## rhombohedral Zn3MoO6 (space group R3), +1% biaxial strain in the (0001) plane
PBEsol results
static dielectric constant κ: 29.1

## cubic SrCaAuSb (space group F-43m)
N12 results
lowest zone-centre optic mode frequency (negative when imaginary): 55.20 cm⁻¹

## monoclinic ordered Ge0.625Si0.375 (space group Pm), +1.2% biaxial strain in the (001) plane
r2SCAN+rVV10 results
strain energy: 3.798 meV/atom
mean in-plane normal stress in the tension-positive convention: 2.311 GPa

## rhombohedral ordered In0.6Al0.4P0.4Sb0.6 (space group R3m)
PBEsol results
remark: without LO-TO splitting
highest optical phonon frequency at Γ: 416 cm⁻¹

## hcp V (space group P63/mmc)
RPA@r2SCAN results
ΔE vs. BCC: 241.6 meV/atom

## SrSc2S4 (space group I422)
r²SCAN results
density: 2.763 g cm⁻³
mean NN distance: 2.562 Å
a-axis lattice constant: 7.480 Å
unit cell dimension c: 6.570 Å
average of the 4 shortest interatomic distances from the Sc site: 2.452 Å

## orthorhombic ordered Ga0.5Al0.5As (space group Pmn21)
HSE06 results
calculated E_g: 1.84 eV

## RbNaI2O6 (space group Pm)
LDA results
calculated direct gap E_g,dir: 0.873 eV

## orthorhombic Al3BP4 (space group Amm2)
LDA results
calculated direct gap E_g,dir: 0.967 eV

## β1-Cu3Al, +1.5% uniaxial strain along [111]
EAM (force field) results
strain energy: 1.478 meV/atom
σ (uniaxial, tension positive): 2.264 GPa

## hexagonal SrSi2 (space group P63/mmc)
HSE06 results
calculated E_g: 0.00 eV
expt.: SrSi2 (SrSi2 type, P4332): band gap 0.04 eV (thermal gap from carrier density at 180-300 K, Hall carrier density)

## tetragonal LuSc3S4F4 (space group I4mm)
PBE0+SOC results
volume per atom: 14.1 Å^3/atom

## β-Si3N4, at 3 GPa
PBEsol results
volume per atom: 10.3 Å^3/atom
expt.: Si3N4 (P63/m) at ambient pressure: volume 10.39 Å³/atom (150 K, diffraction)

## tetragonal PoAlGaS4 (space group I-4)
r²SCAN results
density: 4.146 g cm⁻³
mean NN distance: 2.349 Å
a-axis lattice constant: 7.547 Å
unit cell dimension c: 6.103 Å
average bond length from Al to its 4 closest atoms: 2.276 Å
average bond length from Ga to its 4 closest atoms: 2.294 Å

## hexagonal TiPtAl (space group P63/mmc), +2.4% uniaxial strain along [11-20]
EAM (force field) results
remark: without LO-TO splitting
highest optical phonon frequency at Γ: 313 cm⁻¹

## rhombohedral ordered SnS0.2Se0.4Te0.4 (space group R3m)
PET-OMat-S (machine-learned potential) results
volume per atom: 29.3 Å^3/atom

## AgZnSH (space group R-3m)
PBEsol results
directional harmonic mean hole mass ⟨1/m_h*⟩⁻¹: 0.502 m₀
shear modulus (VRH average): 8.43 GPa
Young's modulus E in the Hill approximation: 24.26 GPa
C11: 84.39 GPa
C12: 71.55 GPa

## Mn2PtSn (space group F-43m)
r²SCAN results
remark: not the ground state
volume per atom: 16.6 Å^3/atom

## CsLi3Cl4 (space group Cmmm)
rev-vdW-DF2 results
volume per atom: 23.7 Å^3/atom

## tetragonal MgScNO (space group P4/mmm), at 5 GPa
HSEsol results
calculated E_g: 1.84 eV

## orthorhombic PdCd (space group Pmma)
PET-OMAD-S (machine-learned potential) results
volume per atom: 16.5 Å^3/atom
expt.: PdCd (P4/mmm): volume 16.64 Å³/atom (diffraction)

## rhombohedral LaZnGa2 (space group R-3m), on the lattice of LaAuGa2
r²SCAN results
remark: without LO-TO splitting
highest optical phonon frequency at Γ: 182 cm⁻¹

## Al4P3As (space group I-42m)
PBEsol results
B_0: 83 GPa

## trigonal Sn3S3Se2Te (space group P3m1)
optPBE-vdW results
volume per atom: 26.9 Å^3/atom

## trigonal Ti2VRh9 (space group P-3m1)
MACE-MPA-0 (machine-learned potential) results
shear modulus (VRH average): 123.4 GPa
Young's modulus E in the Hill approximation: 315.1 GPa
highest Γ-point phonon frequency of the simulation cell: 235.8 cm⁻¹
ΔH_mix relative to TiRh3 (Pm-3m) and VRh3 (Pm-3m): 3.956 meV/atom
VRH Poisson's ratio: 0.277
polycrystalline longitudinal sound velocity: 6.194 km/s

## tetragonal MnGaSi (space group I4/mmm), +2% biaxial strain in the (001) plane, other dimensions held
PBEsol results
DOS within ~0.2 eV of E_F: 0.652 states/eV per atom
strain energy: 11.32 meV/atom
mean in-plane normal stress in the tension-positive convention: 6.639 GPa

## tetragonal YCu3Ge (space group P4mm), on the lattice of YPt3Ge
WC results
DOS within ~0.2 eV of E_F: 0.619 states/eV per atom

## rhombohedral Be3Hg2SSe4 (space group R3m)
PET-OMAD-S (machine-learned potential) results
formation energy: -0.48 eV per atom

## HfZr3GeSi (space group C2)
SG4 results
formation energy: -0.85 eV per atom

## tetragonal PtSeO4 (space group I-4)
PBEsol results
remark: doubtful
mean electronic dielectric constant ε_∞: 7.212
isotropically averaged refractive index n(λ → ∞): 2.686

## tetragonal LuZnGa2 (space group P4/mmm)
mBEEF results
volume per atom: 17.8 Å^3/atom

## tetragonal TiPtPd2 (space group P4/mmm), on the lattice of HfPtPd2
r²SCAN results
DOS within ~0.2 eV of E_F: 0.448 states/eV per atom
Fermi velocity averaged over the Fermi surface: 2.324 10⁵ m/s
direction-averaged Drude plasma frequency: 2.553 eV
ab-plane unscreened plasma frequency: 2.604 eV
c-axis Drude plasma frequency: 2.449 eV
direction-averaged resistivity scaling figure of merit (ρ_0λ): 37.22 10⁻¹⁶ Ω m²